Computed values

* TaWCr2P4 (Amm2): PBEsol atomic volume 13.5 A^3/atom
* ordered W0.25Mo0.75Se2 (P-6m2), +1% biaxial strain in the (0001) plane: rev-vdW-DF2 atomic volume 20.8 A^3/atom
* Sc2CuO4 (R3m): SevenNet-l3i5 (machine-learned potential) (remark: doubtful: it relaxed to a cell whose proportions differ from the given one's by over 8%) atomic volume 12.5 A^3/atom
* Cs2CuAlBr6 (P4/mmm): PBE atomic volume 32.0 A^3/atom
* α-Ga2O3, -1% biaxial strain in the (0001) plane: PBEsol atomic volume 9.6 A^3/atom [experiment: unstrained Ga2O3 (C2/m): volume 10.44 Å³/atom (273 K, diffraction)]
* ordered Sn0.625Ge0.375 (Cm): optB88-vdW atomic volume 32.4 A^3/atom
* wurtzite AlP: GFN1-xTB (tight binding) atomic volume 21.5 A^3/atom
* ScYO3 (P3m1): r²SCAN atomic volume 12.4 A^3/atom
* PdNiGe2 (Pmn2_1): PET-OMat-S (machine-learned potential) atomic volume 15.2 A^3/atom
* ordered In0.5Ga0.5P0.5Sb0.5 (Pmm2), +1.6% biaxial strain in the (010) plane: PBEsol atomic volume 27.4 A^3/atom
* Si3CGe2 (P3m1): GFN1-xTB (tight binding) atomic volume 18.9 A^3/atom
* ZnAl2SnO6 (P-3m1), -2% biaxial strain in the (0001) plane: PBE+D3(BJ) atomic volume 11.2 A^3/atom
* Ba2TaSnO6 (P4/mmm), +2.4% biaxial strain in the (100) plane: PBEsol atomic volume 15.0 A^3/atom
* Cs2NaGaCl6 (P4/mmm): PBEsol atomic volume 27.4 A^3/atom
* Heusler TiCo2Mn (Fm-3m): LDA atomic volume 11.4 A^3/atom
* ordered ZnS0.6Se0.4 (R3m), at 2 GPa: PBEsol atomic volume 19.9 A^3/atom
* AgCuAl2 (P2/m), +1.2% biaxial strain in the (001) plane: rev-vdW-DF2 atomic volume 15.3 A^3/atom
* TiTaSiGe (Pmmm): PBE atomic volume 16.0 A^3/atom
* PbZnO2 (P4mm), -1.2% uniaxial strain along [110]: rev-vdW-DF2 atomic volume 16.4 A^3/atom
* ordered InP0.5As0.5 (P-4m2), +2.25% uniaxial strain along [001]: PBEsol atomic volume 27.0 A^3/atom
* InSb-I, +1% uniaxial strain along [110]: PBE atomic volume 36.7 A^3/atom [experiment: unstrained InSb (F-43m): volume 33.98 Å³/atom (diffraction)]
* Na3TaSe4 (I-43m): LDA atomic volume 23.7 A^3/atom
* ordered In0.5Al0.5P (P3m1), -2% biaxial strain in the (11-20) plane: PBEsol atomic volume 22.3 A^3/atom
* ordered Zr0.75Ti0.25Zn2 (R3m): PBEsol atomic volume 15.6 A^3/atom